intermetallic Ni2GaAl [Fm-3m, No. 225]; r²SCAN; density of states within about 0.2 eV of the Fermi energy 0.406 states/eV per atom; mean Fermi velocity ⟨vF⟩ 7.433 10⁵ m/s; Hill shear modulus 65.06 GPa; polycrystalline Young's modulus (Hill) 173.9 GPa; C11 210.9 GPa; C12 160.7 GPa
NbWMo4 [Cmm2]; SevenNet-l3i5 (machine-learned potential); lowest zone-center optical phonon frequency (negative if imaginary) 41.81 cm-1
TiNi2Sn [Fm-3m]; r²SCAN; lattice parameter a 6.067 Å; crystal density 8.448 g cm⁻³; mean NN distance 2.627 Å; vs expt.: a = 6.095 Å (full-Heusler cubic, powder), density 8.35 g/cm³ (AlCu2Mn type, powder, X-ray density)
intermetallic Zr4PdHg [P4/mmm, No. 123]; PET-OMat-S (machine-learned potential); lowest zone-center optical phonon frequency (negative if imaginary) 65.44 cm-1
PdNi2AgIn2 [Cmmm]; HSE06; formation enthalpy -0.1 eV per atom
CaGeSi [Imma]; r²SCAN; density of states within about 0.2 eV of the Fermi energy 0.357 states/eV per atom; direction-averaged ωp 5.978 eV; product of resistivity and electron mean free path, averaged over directions 13.44 10⁻¹⁶ Ω m²
barium carbonate [R3m, No. 160], +0.5% equibiaxial strain in (0001); WC; average volume per atom 15 Å³ per atom; vs expt.: unstrained BaCO3 (Pnma): volume 15.23 Å³/atom (diffraction)
Mg3BN3 [P4/mmm], +2.4% uniaxial strain along [110]; r²SCAN; average transverse strain -0.649 %